{"formula": "PtAl3(1 1 0) surface", "sg": "Pnma, no. 62", "case": "7.6 Å film", "xc": "HSE06", "DOS near E_F (about ±0.2 eV) [states/eV per atom]": 0.286}
{"formula": "Ni2In-type MnCoGe", "case": "lead incorporated on the manganese sublattice, 1 in 12", "xc": "SevenNet-l3i5 (machine-learned potential)", "substitution energy E_sub [eV]": 2.8}
{"formula": "Zn6InGa8", "sg": "R-3, no. 148", "xc": "r²SCAN", "remark": "doubtful", "DOS near E_F (about ±0.4 eV) [states/eV per atom]": 0.339}
{"formula": "La7Ni16", "sg": "Fmm2", "case": "Pd substituting for Ni (6-fold site), 1 in 32", "xc": "r2SCAN+rVV10", "substitution energy E_sub [eV]": -0.7}
{"formula": "CuHfP2", "sg": "P4/nmm, no. 129", "case": "zinc incorporated on the copper sublattice, 1 in 8", "xc": "r²SCAN", "lattice parameter a [Å]": 3.581, "c-axis lattice parameter [Å]": 9.297, "average of the 8 shortest interatomic distances from the doping site [Å]": 2.497, "change in average atomic volume [%]": 0.659}
{"formula": "MgCd2HgTe4", "sg": "Pm", "case": "Cl substituting for Te (next to 1 Cd, 2 Hg and 1 Mg), 1 in 16", "xc": "PBEsol+D3(BJ)", "remark": "doubtful: it includes the strain energy of another functional's geometry", "substitution energy E_sub [eV]": -0.4}
{"formula": "TiNi5", "case": "(010) film, about 10 Å thick", "xc": "WC", "DOS near E_F (about ±0.2 eV) [states/eV per atom]": 1.145}
{"formula": "IrSn2", "sg": "Fm-3m, no. 225", "case": "indium incorporated on the tin sublattice, 1 in 16", "xc": "optB88-vdW", "remark": "doubtful: it includes the strain energy of another functional's geometry", "substitution energy E_sub [eV]": 0.0}
{"formula": "Ti4O5", "sg": "I4/m, no. 87", "case": "cadmium incorporated on the titanium sublattice, 6.25% Cd", "xc": "HSE06", "remark": "doubtful: the cell isn't fully relaxed", "DOS near E_F (about ±0.4 eV) [states/eV per atom]": 0.175}
{"formula": "GaAl7N8", "sg": "Amm2, no. 38", "case": "neutral missing aluminum atom (site 3 of 5), 48-atom cell", "xc": "HSE06", "remark": "doubtful: the moment doesn't fit the electron count, so bands are partly filled on this k-mesh", "calculated largest energy gap near the Fermi level [eV]": 3.167, "calculated HOMO-LUMO energy gap ΔE_HL [eV]": 0.000, "total spin moment per cell [Bohr magnetons]": 0.750, "largest on-site spin moment [Bohr magnetons]": 0.491}
{"formula": "RhGa3", "sg": "P42/mnm", "xc": "r²SCAN", "lattice parameter a [Å]": 6.481, "c-axis lattice parameter [Å]": 6.583, "calculated density [g/cm³]": 7.496, "mean distance to the closest neighbouring atom [Å]": 2.438, "shortest interatomic distance [Å]": 2.436, "experimental value": "a = 6.481, c = 6.527 Å (powder XRD)"}
{"formula": "Ba2HfZrF12", "sg": "C222, no. 21", "xc": "r²SCAN", "cell volume per atom [Å³/atom]": 15}